We ran PET-OMat-S (machine-learned potential) on PdAuCuSn$_{2}$ [No. 156] (remark: without LO-TO splitting) and found that its top zone-centre optical mode is 187 1/cm.
We ran r2SCAN+D3(BJ) on Ti$_{3}$S$_{3}$Se$_{2}$Te [No. 146] (at 1.5 GPa) and found that its mean density of states in a window of roughly ±0.2 eV centred on E$_{F}$ is 0.258 states/eV per atom.
When Fe$_{8}$Al [No. 139] is calculated with PBEsol+DMFT, the long-time d-shell moment in the paramagnet (maximum over sites) is 2.027 μB and the maximum instantaneous local moment of a d shell is 2.471 μB.
We ran HSE12s on PdNi$_{2}$AgSn$_{2}$ [No. 65] (+0.8% biaxial strain in the (100) plane) and found that its computed band gap E$_{g}$ is 0.0 eV.
When YAl$_{2}$InO$_{6}$ [No. 148] is calculated with SevenNet-l3i5 (machine-learned potential), the mean atomic volume is 13 A^3/atom.
When half-Heusler ScPdSb [F-43m] is calculated with r2SCAN, the mean atomic volume is 21 A^3/atom.
When HfCoNiSi$_{3}$ [No. 160] (at 8 GPa) is calculated with PET-OMat-S (machine-learned potential), the min. optical phonon freq. at Γ (imag. as negative) is 115.0 1/cm.
When Cu$_{2}$InGaTe$_{4}$ [No. 121] (+0.5% biaxial strain in the (001) plane) is calculated with N12 (remark: without LO-TO splitting), the top zone-centre optical mode is 210 1/cm.
When CsGaAsH [No. 156] (on the lattice of CsGaPH) is calculated with r2SCAN, the min. optical phonon freq. at Γ (imag. as negative) is 68.81 1/cm, the mean high-frequency relative permittivity is 6.783 and the long-wavelength refractive index n$_{∞}$ averaged over polarisation directions is 2.604.
When Ti$_{3}$HfAl$_{2}$C$_{2}$ [No. 156] is calculated with r2SCAN+D3(BJ)-ATM+SOC, the mean atomic volume is 14 A^3/atom.
We ran GW (G0W0 from HSE06) on γ-germanium(IV) nitride (-2% uniaxial strain along [001]) and found that its computed band gap E$_{g}$ is 3.4 eV.
When wurtzite ZnS [P63mc] is calculated with vdW-DF2, the mean atomic volume is 22 A^3/atom. In experiments on ZnS (P63mc), the volume is 19.81 Å³/atom (diffraction).